DFT results

Compound, Symmetry, Case, Functional, Remark, Result, measured
Ru2AgCu3, "Amm2, orthorhombic", -, AM05, -, density of states within about 0.2 eV of the Fermi level 1.139 states/eV per atom, -
Al3Mo2Cu, "P4/mmm, tetragonal", +1% (001) biaxial strain, r²SCAN+D3(BJ)-ATM, -, "density of states within about 0.2 eV of the Fermi level 0.509 states/eV per atom; energy relative to the unstrained cell 2.515 meV/atom; mean in-plane stress, positive in tension 2.604 GPa", -
Sc3Au2In, "P4/mmm, tetragonal", -, r²SCAN-L, -, density of states within about 0.2 eV of the Fermi level 0.755 states/eV per atom, -
HfSn2Te6, "C2/m, monoclinic", -1.5% strain applied along the [001] axis, r²SCAN+rVV10, doubtful, density of states within about 0.2 eV of the Fermi level 0.435 states/eV per atom, -
Fe4CoGa5, "P4/mmm, tetragonal", -, r2SCAN meta-GGA, -, density of states within about 0.2 eV of the Fermi level 0.859 states/eV per atom; spin polarisation near the Fermi level -53.45 %; largest spin moment on one atom 2.205 μB, -
Ti2MnRu3, P4/mmm, on the lattice of V2MnRu3, GGA-PBEsol, -, density of states within about 0.2 eV of the Fermi level 0.748 states/eV per atom; spin polarisation near the Fermi level 66.23 %; largest spin moment on one atom 2.885 μB; magnetocrystalline anisotropy (positive for an easy axis) -0.031 meV/atom; magnetocrystalline anisotropy per volume (positive for an easy axis) -0.378 MJ/m³; orbital moment of the most magnetic element 0.017 μB, -
RuCo4Ag3, "Pmmm, orthorhombic", fixed RuCo4Ni3 cell, r2SCAN meta-GGA, -, density of states within about 0.2 eV of the Fermi level 0.577 states/eV per atom; spin polarisation near the Fermi level -43.50 %; largest spin moment on one atom 1.783 μB, -
Ru2CoAl4, "P4/mmm, tetragonal", -, HSE06 hybrid DFT, -, density of states within about 0.2 eV of the Fermi level 0.213 states/eV per atom; shear modulus (Hill average) 93.88 GPa; Young's modulus (Hill average) 238.9 GPa; elastic constant C11 317.0 GPa; elastic constant C12 101.0 GPa; elastic constant C13 105.8 GPa, -
Hg2CuTi-type Mn2CoGe, -, -, TM, doubtful, density of states within about 0.2 eV of the Fermi level 0.717 states/eV per atom; mean Fermi velocity 1.502 10⁵ m/s; spin polarisation near the Fermi level 99.83 %; largest spin moment on one atom 2.755 μB, -
La2Ir4GeSi3, "P-4m2, tetragonal", -, TM, doubtful, density of states within about 0.2 eV of the Fermi level 0.581 states/eV per atom, -
CoPtPd2Si5, "P3m1, trigonal", -3% strain applied along the [0001] axis, rev-vdW-DF2, -, density of states within about 0.2 eV of the Fermi level 0.416 states/eV per atom, -
Sr3Fe2O5, Cmmm, -, GGA-PBEsol, -, density of states within about 0.2 eV of the Fermi level 0.468 states/eV per atom; spin polarisation near the Fermi level -68.76 %; largest spin moment on one atom 2.614 μB, "Sr3Fe2O5 (Immm): ordered moment 2.76 μB (for Fe, 1.4 K, neutron powder diffraction)"
MgAgAs-type ErPdSb, -, -, MS-B86bl, -, density of states within about 0.2 eV of the Fermi level 2.591 states/eV per atom; mean Fermi velocity 0.477 10⁵ m/s; spin polarisation near the Fermi level -94.74 %; largest spin moment on one atom 2.752 μB, -
HfTiGe, "P-62m, hexagonal", +1% strain applied along the [11-20] axis, GGA-PBEsol, -, "density of states within about 0.2 eV of the Fermi level 0.496 states/eV per atom; energy relative to the unstrained cell 1.015 meV/atom; uniaxial stress, positive in tension 2.031 GPa", -
V7Ru, I4/mmm, -4.5% uniaxial strain along [001], DFT-LDA, -, density of states within about 0.2 eV of the Fermi level 0.992 states/eV per atom, -
LaPtPdIn2, "P4/nmm, tetragonal", "+0.75% shear, axes [110] and [001]", GGA-PBEsol, doubtful, density of states within about 0.2 eV of the Fermi level 0.686 states/eV per atom, -
Cu2O, "Imma, orthorhombic", -, r2SCAN meta-GGA, -, density of states within about 0.2 eV of the Fermi level 0.062 states/eV per atom, -
InAg2Sn4, "C2/m, monoclinic", fixed PdAg2Sn4 cell, vdW-DF-cx, -, density of states within about 0.2 eV of the Fermi level 0.405 states/eV per atom, -
Al2Cu, "P-3m1, trigonal", -, r2SCAN meta-GGA, -, density of states within about 0.2 eV of the Fermi level 0.296 states/eV per atom, -
Ru2AgCu5, "P3m1, trigonal", fixed Ru2NiCu5 cell, GGA-PBEsol, "doubtful: the average over energy may be far from the value at the Fermi level itself, and can even change the other way", density of states within about 0.2 eV of the Fermi level 0.775 states/eV per atom, -
Pt5NiGe3, "Amm2, orthorhombic", 3 GPa, r2SCAN meta-GGA, -, density of states within about 0.2 eV of the Fermi level 0.257 states/eV per atom, -
La3LuNi4Sn2, "Amm2, orthorhombic", -, GGA-PBEsol, -, density of states within about 0.2 eV of the Fermi level 0.697 states/eV per atom, -
MoCo4Cu, "I422, tetragonal", -, GGA-PBEsol, -, density of states within about 0.2 eV of the Fermi level 1.221 states/eV per atom; spin polarisation near the Fermi level -46.39 %; largest spin moment on one atom 0.703 μB, -
β-ZrSi, Cmcm, "+2.25% uniaxial strain along [100], other dimensions held", DFT-LDA, -, "density of states within about 0.2 eV of the Fermi level 0.270 states/eV per atom; mean Fermi velocity 4.698 10⁵ m/s; energy relative to the unstrained cell 6.221 meV/atom; uniaxial stress, positive in tension 5.200 GPa", -